Simulation summary

| crystal | symmetry | system | functional | remark | result | measured |
|---|---|---|---|---|---|---|
| CaAl2Te4 | Cccm | Ge substituting for Al, 1 in 12 | r²SCAN+SOC | doubtful: it includes the strain energy of another functional's geometry | energy of substitution 1.8 eV | - |
| fluorite-type PtSn₂ | - | iron replacing tin (Fe_{Sn}), on 1 of 16 sublattice sites | r2SCAN | - | near-Fermi-level density of states (DOS, window half-width ≈ 0.4 eV) 0.333 states/eV per atom; DOS spin polarization near EF -10.10 %; total magnetization of the cell 3.849 Bohr magnetons; maximum site-projected spin moment 3.414 Bohr magnetons | - |
| FeCo₅Ga₆ | Immm, No. 71 | (001) facet, 12.0-Å-thick slab | r2SCAN | - | near-Fermi-level density of states (DOS, window half-width ≈ 0.2 eV) 0.562 states/eV per atom | - |
| InClBr2 | C2 | sheet, 1 layer | HSEsol | - | IP 8.3 eV | - |
| RbGeO6I | P312 | neutral Ge interstitial, 27-atom cell, from the pure elements | LDA | - | defect formation enthalpy ΔHf -0.7 eV | - |
| TaCo2NiSi5 | P3m1 | (11-20) surface, 7.6 Å film | HSE06 | - | near-Fermi-level density of states (DOS, window half-width ≈ 0.2 eV) 0.296 states/eV per atom | - |
| V₄CrTe₄ | I4/m, No. 87 | - | BEEF-vdW | doubtful: the gap is so narrow that the bands may be inverted | reciprocal of the direction-averaged inverse hole effective mass 0.567 m0 | - |
| Ca2CuO2Cl2 | I4/mmm | (100) surface, 7.6 Å film | HSE06 | - | calculated energy gap 0.0 eV | bulk Ca2CuO2Cl2 (I4/mmm): band gap = 2.0 eV (single crystal, 77 K, scanning tunnelling spectroscopy) |
| Hf2TiRu4Al | Pmmm | - | MACE-MPA-0 (machine-learned potential) | - | average volume per atom 16 Å³ per atom | - |
| Co₂Al₃ | R-3m, No. 166 | (10-11) facet, 9.4-Å-thick slab | HSE06 | - | calculated energy gap 0.0 eV | - |
| Fe₂Co₂Ni₃Au₅ | Cm, No. 8 | - | PBEsol | - | calculated energy gap 0.0 eV | - |
| GeSi11C2 | Cm | N substituting for C (site 1 of 2), 1 in 6 | r²SCAN+SOC | - | near-Fermi-level density of states (DOS, window half-width ≈ 0.4 eV) 0.069 states/eV per atom | - |
| Zr2TiGeO8 | P2 | Si substituting for Ge, 1 in 4 | PBEsol | - | energy of substitution -2.7 eV | - |
| CaNi₅ | P6/mmm, No. 191 | neutral hydrogen interstitial defect (Hᵢ), 36-atom supercell, Ni-rich conditions | r2SCAN | - | defect formation enthalpy ΔHf -0.1 eV | - |
| delafossite PtCoO₂ | - | phosphorus replacing cobalt (P_{Co}), on 1 of 7 sublattice sites | HSE06 | - | near-Fermi-level density of states (DOS, window half-width ≈ 0.4 eV) 0.163 states/eV per atom; DOS spin polarization near EF 63.17 %; total magnetization of the cell 1.556 Bohr magnetons; maximum site-projected spin moment 0.331 Bohr magnetons | - |
| Ru₄RhAl₅ | P4/mmm, No. 123 | (101) facet, 8.7-Å-thick slab | PBEsol | - | work function 4.1 eV | - |